First-principles data

| Crystal | Symmetry | Case | Functional | Volume [Å³/atom] | experiment |
|---|---|---|---|---|---|
| Cu3Au-type Ir3Nb | - | - | optB88-vdW | 15.1 | volume = 14.72 Å³/atom (diffraction) |
| B1 tantalum carbide | - | under uniaxial strain of +3.6% in the [001] direction | GGA-PBEsol | 11.2 | unstrained TaC (Fm-3m): volume = 11.04 Å³/atom (diffraction) |
| LiBSiO4 | I-4 | -0.8% biaxial strain in the (001) plane | PET-OMAD-S (machine-learned potential) | 9.4 | unstrained LiBSiO4 (I-4): volume = 9.29 Å³/atom (diffraction) |
| WPtSi | F-43m | - | PET-OMat-S (machine-learned potential) | 17.5 | - |
| anatase titanium dioxide | - | - | Buckingham (force field) | 11.3 | volume = 12.01 Å³/atom (diffraction) |
| hcp cadmium | - | P = 4 GPa | PBE+D4 | 20.1 | Cd (P63/mmc) at ambient pressure: volume = 21.59 Å³/atom (diffraction) |
| HfNi2Si2 | I4/mmm | - | PET-OMAD-S (machine-learned potential) | 13.3 | - |
| rhombohedral CdSe2Zn | R3m | - | PET-OMAD-S (machine-learned potential) | 25.2 | - |
| face-centered cubic palladium | - | under uniaxial strain of +1.2% in the [001] direction | PET-OMat-S (machine-learned potential) | 15.3 | unstrained Pd (Fm-3m): volume = 14.71 Å³/atom (diffraction) |
| rock salt titanium nitride | - | under uniaxial strain of +2.4% in the [001] direction | MACE-MPA-0 (machine-learned potential) | 9.7 | unstrained TiN (Fm-3m): volume = 9.51 Å³/atom (diffraction) |
| hexagonal close-packed yttrium | - | P = 1 GPa | DFT-LDA | 29.5 | Y (P63/mmc) at ambient pressure: volume = 33.18 Å³/atom (diffraction) |
| SrAl4 | I4/mmm | - | MACE-MPA-0 (machine-learned potential) | 22.1 | - |
| SiC | P3m1 | -0.75% biaxial strain in the (0001) plane | GFN1-xTB (tight binding) | 11.4 | unstrained SiC (R3m): volume = 10.36 Å³/atom (diffraction) |
| B2 YIr | Pm-3m | - | GGA-PBEsol | 19.4 | volume = 19.65 Å³/atom (diffraction) |
| half-Heusler PdSnZr | - | - | PET-MAD-S 1.6+D3(BJ) (machine-learned potential) | 21.1 | volume = 21.05 Å³/atom (diffraction) |
| rhombohedral KNbO3 | R3m | - | GGA-PBE | 13.4 | KNbO3 (P4mm): volume = 12.98 Å³/atom (diffraction) |
| zinc blende cadmium telluride | - | P = 1.5 GPa | PET-OMat-S (machine-learned potential) | 35.0 | CdTe (F-43m) at ambient pressure: volume = 34.01 Å³/atom (diffraction) |
| NaAlSi | P4/nmm | at 6 GPa | DFT-LDA | 17.9 | NaAlSi (P4/nmm) at ambient pressure: volume = 21.03 Å³/atom (diffraction) |
| Al2PSb | P-4m2 | -2% uniaxial strain along [100] | PBE+D3(BJ) | 24.1 | - |
| fluorite-type Ga2Pt | Fm-3m | - | GGA-PBEsol | 17.3 | volume = 17.21 Å³/atom (diffraction) |
| rhombohedral boron subphosphide | R-3m | - | GGA-PBEsol | 8.7 | - |
| rock salt scandium nitride | - | - | GGA-PBE | 11.5 | volume = 11.46 Å³/atom (diffraction) |
| Pb | Fm-3m | - | GGA-PBEsol | 30.0 | volume = 30.33 Å³/atom (diffraction) |
| cesium silver bismuth bromide double perovskite | - | P = 6 GPa | r²SCAN | 31.2 | - |
| hexagonal MoNZr2 | P6_3/mmc | - | PET-MAD-S 1.6 (machine-learned potential) | 16.1 | - |
| AuIn2 | Fm-3m | at 4 GPa | optB88-vdW | 23.6 | AuIn2 (Fm-3m) at ambient pressure: volume = 22.91 Å³/atom (diffraction) |
| tetragonal GeSiSn2 | P-4m2 | under uniaxial strain of +2% in the [001] direction | PET-MAD-S 1.6 (machine-learned potential) | 28.3 | - |
| CaCuO2 | P4/mmm | +2% biaxial strain in the (100) plane | GGA-PBEsol | 11.8 | - |
| geikielite (magnesium titanate) | R-3 | - | GGA-PBE | 10.5 | volume = 10.26 Å³/atom (diffraction) |
| tetragonal C3Hf2Nb2 | I4/mmm | - | r²SCAN | 13.4 | - |
| cubic In2Pt | Fm-3m | - | GGA-PBE | 22.8 | volume = 21.37 Å³/atom (diffraction) |
| Pd2BC2 | I4/mmm | - | vdW-DF-C09 | 10.3 | - |